DFT results

In experiments on PtSi (Pnma), a = 5.577, b = 3.587, c = 5.916 Å (diffraction, on the paper's own axes). Calculations on orthorhombic platinum silicide [Pnma, No. 62] with PBEsol yield a lattice constant a of 5.573 Å, a lattice constant b of 3.610 Å and a lattice constant c of 5.923 Å. With LDA, we obtain for GaAlNP [P3m1, No. 156] a lattice constant a of 3.455 Å, a lattice constant c of 11.33 Å, a density of 4.018 g/cm³, a mean distance to the nearest neighbour of 2.046 Å and a shortest distance between two atoms of 1.869 Å. With LDA, we obtain for a freestanding sheet of Sb2Se2Te (in-plane strain ε_xx = ε_yy = -1.6%) a lattice constant a of 3.987 Å and a height between the outermost atoms of 7.020 Å. Calculations on Al substituting for Ni (next to 12 Ni) in Ni7Pt [Fm-3m] (1 in 28) with PBE yield a lattice constant a of 7.192 Å, a mean distance from the doped site to its 12 nearest neighbours of 2.558 Å and a change in volume per atom of 0.383 %. With PBE, we obtain for Ca substituting for Y in CsY2CAs [P4mm] (under +1% of biaxial strain in the (001) plane (on the ordered crystal's own axes), 12.5% Ca) a lattice constant a of 4.844 Å, a lattice constant c of 7.606 Å, a mean distance from the doped site to its 2 nearest neighbours of 2.593 Å and a change in volume per atom of 0.009 %. With PBEsol, we obtain for ordered Hf0.5Ti0.5Si [Pmc21, No. 26] a lattice constant a of 3.697 Å, a lattice constant b of 5.107 Å, a lattice constant c of 6.683 Å, a density of 7.438 g/cm³, a mean distance to the nearest neighbour of 2.521 Å and a shortest distance between two atoms of 2.420 Å. Calculations on Mg2SnGeO6 [R3, No. 146] with PBEsol yield a lattice constant a of 5.132 Å, a lattice constant c of 13.64 Å, a density of 5.378 g/cm³, a mean distance to the nearest neighbour of 1.955 Å and a mean distance from Mg to its 6 nearest neighbours of 2.089 Å. With PBEsol, we obtain for germanium on the aluminum site (GeAl) in ordered Ga0.75Al0.25As [Pmm2, No. 25] (1 in every 4 substituted) a lattice constant a of 4.035 Å, a lattice constant b of 8.071 Å, a lattice constant c of 5.711 Å, a mean distance from the doped site to its 4 nearest neighbours of 2.507 Å and a change in volume per atom of 1.027 %.